Simulation summary

[r²SCAN] Ir₂VGa [P4/mmm, tetragonal], 193Ir Mössbauer spectrum: QS(Ir) = 2.34 mm/s, principal EFG component Vzz at the Ir site = 15.2 ×10²¹ V/m², asymmetry parameter of the electric field gradient at Ir = 0.02
[r²SCAN] Co₂NiIr [I-4m2, tetragonal]: principal EFG component Vzz at the Ni site = 0.26 ×10²¹ V/m², magnitude of CQ(Ni) = 1.00 MHz, highest ν_NQR(Ni) = 0.500 MHz, principal EFG component Vzz at the Ir site = -0.48 ×10²¹ V/m², asymmetry parameter of the electric field gradient at Ir = 0.00
[r2SCAN+rVV10] NbAs(001)/SrGeO₃(10-1) stack: d_min (film–substrate) = 2.30 Å, interface dipole = 0.43 eV
[HSE06] rhombohedral perovskite lanthanum aluminate, Al-site Mg adjacent to O-site N (Mg_Al–N_O): binding energy (energy released on pairing) for (Mg_Al-N_O)⁺⁴ from Mg_Al⁰ + N_O⁺⁴ = 1.21 eV, binding energy (energy released on pairing) for (Mg_Al-N_O)⁺³ from Mg_Al⁻¹ + N_O⁺⁴ = 1.36 eV, binding energy (energy released on pairing) for (Mg_Al-N_O)⁺² from Mg_Al⁻¹ + N_O⁺³ = 0.61 eV, binding energy (energy released on pairing) for (Mg_Al-N_O)⁻¹ from Mg_Al⁻¹ + N_O⁰ = -0.19 eV, binding energy (energy released on pairing) for (Mg_Al-N_O)⁻² from Mg_Al⁻¹ + N_O⁻¹ = -0.48 eV
[r²SCAN] AgMgIrCl₆ [P-31c, trigonal], 193Ir Mössbauer spectrum: QS(Ir) = -0.05 mm/s, principal EFG component Vzz at the Ir site = -0.33 ×10²¹ V/m², asymmetry parameter of the electric field gradient at Ir = 0.00
[r2SCAN+rVV10 shifted to the HSE06 gap] K₃CeNp₂Se₆ [C2/m, monoclinic]: computed E_onset − Eg = 0.50 eV, lowest photon energy with direct absorption coefficient α_dir ≥ 10 μm⁻¹ = 2.40 eV, direct contribution to the absorption coefficient at 589 nm = 0.56 per μm, ideal solar cell efficiency η (thickness L = 0.5 μm, direct absorption) = 15.3 %
[HSE06 + SOC] barium hydroxychloride (Ba(OH)Cl) [Pnma, orthorhombic], conduction electrons: maximum PF/τ at room temperature = 4.0 ×10¹⁰ W/(m K² s), maximum PF/τ at 600 K = 16 ×10¹⁰ W/(m K² s), maximum PF/τ at 900 K = 33 ×10¹⁰ W/(m K² s)
[r²SCAN] Cd2Os(CN)6 [P-31m], at 300 K: percent of heat-carrying phonon scattering due to four-phonon processes = 15, coherence contribution to lattice thermal conductivity in percent = 8
[r2SCAN+rVV10] CaYAuTe₂Se [Cmcm, orthorhombic]: principal EFG component Vzz at the Au site = -6.36 ×10²¹ V/m², asymmetry parameter of the electric field gradient at Au = 0.88, magnitude of CQ(Au) = 84.2 MHz, highest ν_NQR(Au) = 47.2 MHz
[LAK] lithium iodide (LiI) [Fm-3m, cubic] (remark: without LO-TO splitting): highest-frequency Γ mode without LO–TO splitting = 72 1/cm [expt.: LiI (Fm-3m): highest zone-centre phonon 144 cm⁻¹ (film, far-infrared transmission)]
[r²SCAN] Sc₅Co₂IrIn₂ [P4/mbm, tetragonal], 193Ir Mössbauer spectrum: QS(Ir) = -1.93 mm/s, principal EFG component Vzz at the Ir site = -12.5 ×10²¹ V/m², asymmetry parameter of the electric field gradient at Ir = 0.03
[r2SCAN + SOC] W5Mn [Cmmm]: MCA constant = 5.37 MJ/m³, magnetic anisotropy ΔE = 3.1 meV per magnetic atom, μ₀H_a = 49 T, magnetic hardness parameter κ = 9.45, upper limit of the energy product = 15 kJ/m³
[r²SCAN] Li4GaOsO6 [C2], 189Os Mössbauer spectrum: quadrupole coupling eQV_zz at the Os site = 2.73 mm/s, principal EFG component Vzz at the Os site = 3.84 ×10²¹ V/m², asymmetry parameter of the electric field gradient at Os = 0.74
[r²SCAN] La2Ir [Pnma], 193Ir Mössbauer spectrum: QS(Ir) = 6.84 mm/s, principal EFG component Vzz at the Ir site = 42.2 ×10²¹ V/m², asymmetry parameter of the electric field gradient at Ir = 0.56
[r2SCAN + SOC] V₂Pd₉Bi [P4/mmm, tetragonal]: MCA constant = 2.57 MJ/m³, magnetic anisotropy ΔE = 1.5 meV per magnetic atom
[MS2] zinc-blende gallium antimonide: enthalpy of formation = -0.12 eV atom⁻¹ [expt.: formation enthalpy -42 kJ/mol (298 K, thermochemical tables)]